Simulation summary

crystal, space group, system, theory, remark, result, experiment
WNi3Cd2, P4/mmm, -, MS0, -, density of states within about 0.2 eV of the Fermi level 0.563 states/eV per atom, -
V3Zn, P4/mmm, -, PET-OMat-S (machine-learned potential), without LO-TO splitting, highest zone-center phonon 301 cm⁻¹, -
RbMg4Sb3, P4/mmm, 8 GPa, PBEsol, -, volume 24.9 Å³ per atom, -
MgZn6O7, Imm2, -, r2SCAN, -, hole mass (harmonic mean over directions) 0.676 m_e, -
La3P2Se, C2/m, -, SevenNet-0 (machine-learned potential), -, highest zone-centre vibration of the computed cell 267.2 cm⁻¹, -
V3InC2, P6_3/mmc, -, PBEsol, -, lowest optical phonon at the zone centre (negative if imaginary) 62.65 cm⁻¹; resistivity from phonons at 300 K (in the basal plane) 18.39 μΩ cm; resistivity from phonons at 300 K (along c) 80.71 μΩ cm; electron-phonon coupling constant λ 0.308; electrons' mean free path at 300 K 5.530 nm, -
pyrite-type RuS2, Pa-3, -, PET-OMAD-S (machine-learned potential), -, bulk modulus 173 GPa, -
AlGaPBi, Cc, -, PBEsol, -, electron effective mass 0.04 electron masses, -
ordered Al0.5Ga0.5Pd, Cmcm, with the lattice vectors of MgPd2Ga, r2SCAN, -, calculated band gap 0.00 eV, -
hexagonal LiO, -, +0.8% equibiaxial strain in (10-10), PBEsol, -, calculated band gap 2.09 eV, "unstrained LiO (P63/mmc): optical gap 3.0 eV (powder, 295 K, UV/Vis diffuse reflectance)"
ordered Mg0.5Cd0.5S, P-4m2, -, HSE06, -, calculated smallest direct gap 3.013 eV, -
BaCa2Zn2, Cmmm, -, HSE06, -, bulk modulus 21 GPa, -
K2CdSnS4, I-42m, "+1.5% (110) biaxial strain, out-of-plane dimension fixed", PBEsol, -, "energy relative to the unstrained cell 2.406 meV/atom; mean in-plane stress, positive in tension 1.001 GPa", -
PdNiSn4, P4/mmm, 6 GPa, vdW-DF3-opt1, -, density of states within about 0.2 eV of the Fermi level 0.411 states/eV per atom, -
Po3Se4S2, P1, -, r2SCAN+D3(BJ), -, density 6.486 g/cm³; mean distance to the nearest neighbour 2.478 Å; lattice constant a 6.618 Å; lattice constant b 6.819 Å; lattice constant c 7.093 Å; mean distance from Se to its nearest neighbour 2.343 Å, -
SrCO3, R3m, -, PBEsol, -, calculated band gap 4.38 eV, -
AlB2As2Sb, Imm2, with the lattice vectors of GaB2As2Sb, r2SCAN, -, density of states within about 0.2 eV of the Fermi level 0.069 states/eV per atom, -
ZnCd4SSe4, Imm2, -, HSE06, without LO-TO splitting, highest zone-center phonon 271 cm⁻¹, -
Ca5B3O9F, Cm, at 4 GPa, HSE06, -, calculated band gap 6.28 eV, -
SrLaIr, P3m1, -, PBEsol, -, "elastic constant C33 29.07 GPa; elastic constant C44 6.34 GPa; Drude plasma energy (mean over directions) 2.332 eV; Drude plasma energy (in the basal plane) 2.342 eV; resistivity times mean free path, ρλ (mean over directions) 37.46 10⁻¹⁶ Ω m²; resistivity times mean free path, ρλ (in the basal plane) 38.07 10⁻¹⁶ Ω m²", -
FrRb2TaO4, I-42m, -, PBEsol, -, lowest optical phonon at the zone centre (negative if imaginary) -34.26 cm⁻¹; mean electronic relative permittivity 2.918; long-wavelength refractive index (mean over directions) 1.708; birefringence (extraordinary less ordinary index) -0.005, -
Cs2CdCl2Br2, I4/mmm, -, WC, doubtful, hole mass (harmonic mean over directions) 2.490 m_e, -
RuIrNi2Si8, P4/mmm, -, r2SCAN, -, volume 14.0 Å³ per atom, -
MgHfZn4, P6/mmm, -, r2SCAN+D3(BJ)-ATM, -, volume 16.3 Å³ per atom, -
rock-salt TaC, Fm-3m, +3% [110] uniaxial strain, r2SCAN, doubtful, phonon-limited resistivity at 300 K 22.7 μΩ cm, "unstrained TaC (cubic (A1), Fm-3m): resistivity 25 μΩ cm"
Pt5In, P-62m, -1.6% equibiaxial strain in (0001), r2SCAN, -, volume 15.8 Å³ per atom, -
CaC2N2Se2, C2/c, -, HSE06, -, lowest optical phonon at the zone centre (negative if imaginary) 48.04 cm⁻¹, -
ordered Ti0.5Zr0.5Ni, Amm2, with the lattice vectors of ScZrNi2, WC, -, density of states within about 0.2 eV of the Fermi level 0.981 states/eV per atom; mean Fermi velocity 2.420 10⁵ m/s, -
RuSn2, I4/mcm, -1% equibiaxial strain in (110), PBEsol+DMFT, -, largest lasting moment of a d shell in the paramagnet 0.125 μB; largest instantaneous moment of a d shell 1.453 μB; mass enhancement of the quasiparticles 1.138, -
CuAlSnSe4, I-4, -, HSE06, -, calculated smallest direct gap 1.778 eV, -
YZrBi, I4/mmm, with the lattice vectors of ScZrBi, TM, -, density of states within about 0.2 eV of the Fermi level 0.851 states/eV per atom, -
paramontroseite VO2, Pnma, "+2% biaxial strain in the (001) plane, other dimensions held", HISS, -, magnetic moment 0.33 μB per atom, -